Computed values

| Formula | Space group | System | experiment | Theory | Average volume per atom [Å³/atom] |
|---|---|---|---|---|---|
| Ge1 S1 Y2 | R-3m | - | - | SOGGA | 22.3 |
| zinc-blende calcium oxide | - | - | CaO (Fm-3m): volume 13.92 Å³/atom (300 K, diffraction) | PBEsol+D3 | 17.2 |
| BeMg4S5 (beryllium magnesium sulfide) | I-4m2 | - | - | r2SCAN+rVV10 | 20.7 |
| strontium thioaluminate | I422 | -0.8% biaxial strain in the (110) plane | - | r2SCAN+D3(BJ) | 22.9 |